PET-OMat-S (machine-learned potential) predicts that orthorhombic cesium rubidium chloride (Cs₃RbCl₄) (space group Cmmm) ((001) in-plane biaxial strain of +1%) has a volume of 37 Å³/atom.

When unstrained BaSnS2 (monoclinic, P21/c) is measured, the Debye temperature is 198 K (powder, calorimetric, heat capacity). DFT (PBE) predicts that rhombohedral barium tin sulfide (BaSnS₂) (space group R3̄m) (lattice fixed to that of PbSnS₂) has an elastic constant C33 of 96.60 GPa, an elastic constant C44 of 55.74 GPa, a Poisson's ratio (Hill average) of 0.330, a longitudinal speed of sound in a polycrystal of 4.734 km/s, a transverse speed of sound in a polycrystal of 2.387 km/s and an elastic Debye temperature of 267.5 K.

DFT (r2SCAN) gives tetragonal TaNbCN (space group P4/mmm) ((001) in-plane biaxial strain of +1.2%) a density of states within about 0.2 eV of the Fermi level of 0.395 states/eV per atom, a mean Fermi velocity of 8.885 10⁵ m/s, an energy relative to the unstrained cell of 7.394 meV/atom and a mean in-plane stress, positive in tension of 9.085 GPa.

PET-OMat-S (machine-learned potential) predicts that rhombohedral Ni₄GeSi₃ (space group R3) ((101̄0) in-plane biaxial strain of -1.5%) has a volume of 12 Å³/atom.

GW (G0W0@PBEsol) predicts that trigonal W₂SSe₃ (space group P3m1) (under uniaxial strain of +0.75% in the [11̄00] direction) has a theoretical band gap of 1.3 eV.

DFT (PBEsol) gives Pd2Pt2GeSi (space group P-6m2) a volume of 14 Å³/atom.

PET-MAD-S 1.6 (machine-learned potential) gives Ge3Si7 (space group Imm2) (at 2 GPa) a volume of 20 Å³/atom.

DFT (LDA) predicts that tetragonal lead palladium mercury oxide (Pb₂PdHgO₄) (space group P4/mmm) (remark: doubtful: it relaxed to a cell whose proportions differ from the given one's by over 8%) has a volume of 16 Å³/atom.

DFT (PBE) gives monoclinic intermetallic Pd₃Fe (space group C2/m) a volume of 15 Å³/atom.

DFT (r2SCAN) predicts that orthorhombic W₃MoGeSi₇ (space group Amm2) has a longest distance from Ge to its first shell of neighbours of 2.672 Å.

MACE-MPA-0 (machine-learned potential) predicts that tetragonal magnesium zinc oxide (MgZn₃O₄) (space group P4̄m2) (uniaxial ε_[110] = +4.5%, ε⊥ = 0) (remark: without LO-TO splitting) has a highest zone-center phonon frequency of 531 cm-1.

revPBE predicts that trigonal In₂PSb (space group P3m1) (P3m1 site ordering, fraction of unlike pairs = 50%) (remark: doubtful: it includes the strain energy of another functional's geometry) has an energy relative to the P3m1 order with 25% unlike pairs of 4.199 meV/atom.

DFT (PBEsol) gives ZrTa2TiSi4 (space group Pmm2) (remark: doubtful: it includes the strain energy of another functional's geometry) a formation energy of -0.4 eV/atom.

In experiments on GaAs0.5Sb0.5 (alloy, F-43m), the band gap is 0.81 eV. hybrid DFT (HSE06) gives CuAu-ordered Ga2AsSb (space group P-4m2) a theoretical smallest direct gap of 0.182 eV.

PET-OMat-S (machine-learned potential) predicts that hexagonal chromium gallium thallium carbide (Cr₄GaTlC₂) (space group P6̄m2) has a volume of 12 Å³/atom.

PET-OMAD-S (machine-learned potential) predicts that monoclinic indium gallium aluminum nitride (In₂Ga₃Al₃N₈) (space group Pm) ((001) in-plane biaxial strain of -1.5%) has an energy relative to the unstrained cell of 6.161 meV/atom and a mean in-plane stress, positive in tension of -5.654 GPa.

DFT (LDA) predicts that orthorhombic gallium aluminum arsenide (GaAl₂As₃) (space group Imm2) has a volume of 22 Å³/atom.

GW (G0W0@PBE) predicts that W2S3Se (space group P3m1) (+1% biaxial strain in the (0001) plane) (remark: doubtful) has a theoretical band gap of 1.2 eV.

DFT (r2SCAN) predicts that a free-standing 2D crystal of Bi₂Se₂Te (ε_biax = +2% in plane) has an energy relative to the unstrained cell of 5.998 meV/atom and a mean in-plane stress, positive in tension of 1.512 N/m.

DFT (LDA) gives 3C-silver a density of states within about 0.2 eV of the Fermi level of 0.270 states/eV per atom and a mean Fermi velocity of 14.01 10⁵ m/s.

In the lab, Au2Se3 (amorphous) shows a density of 4.65 g/cm³. DFT (PBE) predicts that orthorhombic gold(III) selenide (Au₂Se₃) (space group Fdd2) has a density of 8.562 g/cm³, a mean distance to the nearest neighbour of 2.514 Å, a lattice constant a of 12.04 Å, a lattice constant b of 14.86 Å, a lattice constant c of 5.473 Å and a mean distance from the Se site to its first shell of neighbours of 2.537 Å.

PBE+D3(BJ) predicts that trigonal Mo₂Ta₂S₇Se (space group P3m1) has a density of 6.459 g/cm³, a mean distance to the nearest neighbour of 2.445 Å, a lattice constant a of 3.243 Å, a lattice constant c of 24.20 Å and a mean distance from the Ta site to its 6 nearest neighbours of 2.481 Å.

WC gives orthorhombic ScB₃N₄ (space group Pmm2) a theoretical band gap of 0.0 eV.

DFT (PBEsol) predicts that rhombohedral intermetallic MnFeCo₃Ni₃ (space group R3̄m) ((0001) in-plane biaxial strain of -1.5%) has a density of states within about 0.2 eV of the Fermi level of 1.159 states/eV per atom, a spin polarisation near the Fermi level of -7.70 %, a largest spin moment on one atom of 2.666 μB and a mean in-plane stress, positive in tension of -8.150 GPa.